Within r2SCAN, a (100) film of SnGeSiN$_{4}$ (~14 Å thick, indexed on the ordered crystal's axes, outermost Sn replaced by Hf) is found to have an ionisation energy of 4.35 eV.
Within LDA, LuIn$_{3}$ (Pm$\bar{3}$m) (remark: doubtful) is found to have an average band velocity magnitude at E$_{F}$ of 7.344 10⁵ m/s.
The H$_{\mathrm{i}}^{×}$ defect in TiHfCN (P4/mmm) (32-site supercell) was studied in SCAN, where its electronic DOS in a window of about ±0.4 eV centered on the Fermi energy equals 0.283 states/eV per atom.
Within PBE, beta-Ga2O3 (C2/m) is found to have a cell length a of 12.47 Å, a b-axis lattice constant of 3.088 Å, a cell parameter along the c axis of 5.883 Å, a ρ$_{calc}$ of 5.657 g cm⁻³, an avg. NN distance r$_{NN}$ of 1.890 Å and a β (conventional cell) of 103.7 deg. As measured, Ga2O3 (C2/m) has a = 12.2 Å (beta (monoclinic), 300 K, on the paper's own axes) and a density of 5.88 g/cm³ (beta).